{"compound": "SrCaPt", "space_group": "F-43m", "method": "DFT-PBEsol", "resistivity ρ at 300 K [μΩ cm]": 17.4}
{"compound": "Th3RhAl3Si2", "space_group": "P-62m", "method": "DFT-PBEsol", "resistivity ρ at 300 K [μΩ cm]": 49.8}
{"compound": "Ni3In2Ga", "space_group": "P-6m2", "method": "DFT-PBEsol", "resistivity ρ at 300 K [μΩ cm]": 8.4}
{"compound": "Mo3MgN4", "space_group": "R-3m", "method": "DFT-PBEsol", "resistivity ρ at 300 K [μΩ cm]": 25.6}
{"compound": "Cu2HfSi2", "space_group": "I4/mmm", "method": "DFT-PBEsol", "resistivity ρ at 300 K [μΩ cm]": 24.5}
{"compound": "BaPtSi3", "space_group": "I4mm", "method": "DFT-r2SCAN", "resistivity ρ at 300 K [μΩ cm]": 26.3}
{"compound": "C49 zirconium disilicide", "method": "DFT-PBEsol", "resistivity ρ at 300 K [μΩ cm]": 15.9, "measured": "resistivity 35 μΩ cm (295 K)"}
{"compound": "GaLa3Cl3", "space_group": "Pm-3m", "method": "DFT-PBEsol", "resistivity ρ at 300 K [μΩ cm]": 28.3}
{"compound": "ThYB2N2", "space_group": "Amm2", "method": "DFT-r2SCAN", "resistivity ρ at 300 K [μΩ cm]": 11.4}
{"compound": "Sn2AgLi2", "space_group": "I41/amd", "method": "DFT-PBEsol", "resistivity ρ at 300 K [μΩ cm]": 16.6}
{"compound": "tetragonal germanium monophosphide", "space_group": "I4mm", "method": "DFT-r2SCAN", "resistivity ρ at 300 K [μΩ cm]": 6.4}
{"compound": "Rh2Ca3H9", "space_group": "P-3m1", "method": "DFT-r2SCAN", "resistivity ρ at 300 K [μΩ cm]": 60.1}
{"compound": "SnAl4Ni5", "space_group": "P4/mmm", "method": "DFT-r2SCAN", "resistivity ρ at 300 K [μΩ cm]": 10.4}
{"compound": "Zr2SiSb3", "space_group": "P-4m2", "method": "DFT-PBEsol", "resistivity ρ at 300 K [μΩ cm]": 26.7}
{"compound": "MoW3C4", "space_group": "P-6m2", "method": "DFT-PBEsol", "resistivity ρ at 300 K [μΩ cm]": 10.3}
{"compound": "LiGa", "space_group": "P4/mmm", "method": "DFT-r2SCAN", "resistivity ρ at 300 K [μΩ cm]": 9.6}